Calculated properties

rhombohedral bismuth selenide [R-3m], freestanding sheet, 1 layer thick
functional: PBE+D3
EA: 4.99 eV

NiPtO4 [C2/m], freestanding sheet, 2 layers thick
functional: vdW-DF-C09
EA: 6.90 eV

Mg4S2SeTe(11-20) [P3m1], 6.3 Å thick film
functional: HSE06 hybrid DFT
EA: 2.83 eV

CrOCl (chromium(III) oxychloride) [Pmmn], freestanding sheet, 2 layers thick
functional: DFT (PBE)
EA: 4.82 eV

alpha-germanium selenide [Pnma], freestanding sheet, 2 layers thick
functional: HSE06@PBE
EA: 3.30 eV
experiment: GeSe (Pnma): electron affinity = 4.27 eV (ionisation energy less the band gap)

Li2NaKTe2(110) [Pmma], 9.3 Å thick film
functional: DFT (PBE)
EA: 2.28 eV

Sb2SeTe2, sheet
functional: PBE+D3(BJ)
remark: doubtful
EA: 4.56 eV

orthorhombic MgGeN2 [Pna21], (100) surface, 13.7 Å film
functional: AM05
EA: 3.12 eV

AlInPSb(11-20) [R3m], 4.3 Å thick film
functional: PW91
EA: 3.48 eV

tetragonal strontium carbide(110) [I4/mmm], 5.8 Å thick film
functional: HSE06@PBE
EA: 2.27 eV

ZrO2 [P42/nmc], (101) surface, 5.9 Å film
functional: HSE06 hybrid DFT
EA: 2.38 eV
experiment: ZrO2 (phase not stated): electron affinity = 2.4 eV

TiSiO4 [Imm2], (110) surface, 14.6 Å film
functional: HSE06 hybrid DFT
EA: 5.16 eV

Al2Ga2P3Cl3(100) [C2], 15.4 Å thick film
functional: DFT (PBEsol)
EA: 4.37 eV

ZrTiO4 [Pmma], (100) surface, 9.7 Å film
functional: PW91
EA: 4.27 eV

Al3Sb2P [I-4m2], (100) surface, 10.6 Å film
functional: DFT (PBE)
EA: 4.40 eV

K3P (potassium phosphide) [P63/mmc], (0001)-oriented surface, 15.2 Å thick film
functional: DFT (PBE)
EA: 1.86 eV

GeSnO4(100) [Cmmm], 9.8 Å thick film
functional: DFT (PBE)
EA: 7.18 eV

Hf3S5Te [Cm], freestanding sheet, 1 layer thick
functional: r2SCAN+rVV10
EA: 4.97 eV

M'-LuTaO4 [P2/c], (010) surface, 5.4 Å film
functional: DFT (PBE)
EA: 2.91 eV

demicheleite-(I) (bismuth sulfoiodide) [Pnma], (010)-oriented surface, 4.2 Å thick film
functional: DFT (PBEsol)
EA: 4.15 eV
experiment: BiSI (Pnma): electron affinity = 4.3 eV (film, nanostructure, UPS ionisation energy minus optical gap)

In2SeS [P3m1], freestanding sheet, 3 layers thick
functional: r2SCAN+D3(BJ)
remark: doubtful
EA: 4.65 eV

ScGe2SbSe5 [P3m1], sheet, 1 layer
functional: rev-vdW-DF2
remark: doubtful
EA: 5.58 eV

AlOCl (aluminum oxychloride) [Pmmn], freestanding sheet, 1 layer thick
functional: HSE06@PBE
EA: 1.36 eV

HgCd2SeTe2(11-20) [P3m1], 4.5 Å thick film
functional: HSEsol
EA: 3.43 eV